DFT results

[non-SCC DFTB (tight binding)] triclinic SiO2 [P1], ε_biax = -3.6% in the (001) plane: mean atomic volume = 15 Å³ per atom; vs experimental value: unstrained SiO2 (P1): volume 14.74 Å³/atom (diffraction)
[GGA-PBEsol] cubic GeHf5N8 [F-43m]: electron effective mass = 0.59 m0
[GGA-PBE] rhombohedral Ag3AsSe3 [R3c], ε_biax = -3% in the (0001) plane: mean atomic volume = 25 Å³ per atom; vs experimental value: unstrained Ag3AsSe3 (R3c): volume 23.06 Å³/atom (diffraction)
[MACE-MPA-0 (machine-learned potential)] orthorhombic BaZnOS [Cmcm], uniaxial strain ε = -1% along [100]: mean atomic volume = 20 Å³ per atom; vs experimental value: unstrained BaZnOS (Cmcm): volume 19.47 Å³/atom (240 K, diffraction)
[HSE] hexagonal CsMnI3 (cesium manganese iodide) [P63/mmc], ε_biax = +1% in the (0001) plane: magnetization M = 0.0 Bohr magnetons per atom
[GGA-PBEsol] tetragonal SrPbRu2O6 (strontium lead ruthenium oxide) [I-42m], ε_biax = -2% in the (110) plane: DOS near EF (about ±0.2 eV) = 0.647 states/eV per atom, spin polarisation of the electronic states near the Fermi level = -18.16 %, largest single-site spin moment (m_max) = 0.597 Bohr magnetons, strain-induced change in total energy = 9.950 meV atom⁻¹, average in-plane stress (σxx + σyy)/2 (tensile > 0) = -6.114 GPa
[PET-OMAD-S (machine-learned potential)] tetragonal LaSc2S4I [P4/mmm], uniaxial strain ε = -1% along [100]: mean atomic volume = 30 Å³ per atom
[WC] hexagonal HgZnS2 (mercury zinc sulfide) [P63mc]: electron effective mass = 0.05 m0
[PET-OMat-S (machine-learned potential)] orthorhombic CrMnO4 (chromium manganese oxide) [Cmmm], uniaxial strain ε = -0.75% along [100]: strain-induced change in total energy = 0.673 meV atom⁻¹, uniaxial stress (tension positive) = -2.959 GPa
[GGA-PBE] tetragonal MnFe3Pd2Pt2 intermetallic [P4mm], uniaxial strain ε = -1.2% along [001]: mean atomic volume = 14 Å³ per atom
[HSE] orthorhombic BaSrTi2O6 (barium strontium titanium oxide) [Amm2]: calculated E_gap = 3.4 eV; vs experimental value: Ba0.5Sr0.5TiO3 (alloy, Pm-3m): optical gap 3.96 eV (film)
[HSE06@PBE] rhombohedral Y2O3 (yttrium oxide) [R-3c], +1.5% biaxial strain in (0001), no Poisson relaxation: calculated E_gap = 5.9 eV; vs experimental value: unstrained Y2O3 (Ia-3): band gap 5.6 eV (approximate value)
[GGA-PBEsol] Pb2HfZrO6 [I4mm]: lowest zone-centre optic mode frequency (negative when imaginary) = -82.64 cm-1, average high-frequency dielectric constant = 6.167, static refractive index n(0) averaged over directions = 2.483, optical birefringence (extraordinary minus ordinary) = -0.075
[GGA-PBE] HfTa2Si6 [C222], +2.4% biaxial strain in the (010) plane: longest Si bond length in the first coordination shell = 3.421 Å, strain perpendicular to the (010) plane = -0.781 %
[GGA-PBEsol] monoclinic ZrPt3Si3Ge [Pm]: formation energy = -0.6 eV/atom
[GGA-PBEsol] monoclinic Sr2RuSnO6 (strontium ruthenium tin oxide) [C2/m], strained +3% in shear between [010] and [001]: magnetization M = 0.2 Bohr magnetons per atom
[SevenNet-0 (machine-learned potential)] TiCo4Al8 [I4/mmm]: mean atomic volume = 14 Å³ per atom
[MACE-MPA-0 (machine-learned potential)] trigonal Mn2ZnTe3 (manganese zinc telluride) [P-3m1], uniaxial strain ε = -0.5% along [0001]: mean atomic volume = 24 Å³ per atom
[GGA-PBE] inverse perovskite LiBaH3: mean atomic volume = 13 Å³ per atom
[GGA-PBE] 2H-CuGaO2 [P63/mmc], ε_biax = -1.5% in the (0001) plane: unit cell dimension a = 2.976 Å, lattice constant c = 11.64 Å, density ρ = 6.147 g/cc, average distance from each atom to its closest neighbor = 1.908 Å, d_min(O–first shell) = 1.875 Å, longest O bond length in the first coordination shell = 2.006 Å; vs experimental value: unstrained CuGaO2 (R-3m): density 6.034 g/cm³ (X-ray)
[MS2] hexagonal NaLiS2 (sodium lithium sulfide) [P63/mmc] (remark: doubtful: it includes the strain energy of another functional's geometry): total energy with respect to the P3m1 configuration with 50% unlike-atom pairs = 25.21 meV atom⁻¹
[GGA-PBEsol] tetragonal Hg4S3Te [I-42m], ε_biax = +2.4% in the (001) plane: strain perpendicular to the (001) plane = -3.674 %
[PET-OMAD-S (machine-learned potential)] PbSrNb2O6 [P4/mmm], -1.2% biaxial strain in the (001) plane: mean atomic volume = 13 Å³ per atom
[PBE+D3(BJ)] trigonal Te [P3221], uniaxial strain ε = -1% along [1-100] (remark: doubtful): average distance from each atom to its closest neighbor = 2.915 Å, d_min(Te–first shell) = 2.915 Å, longest Te bond length in the first coordination shell = 2.918 Å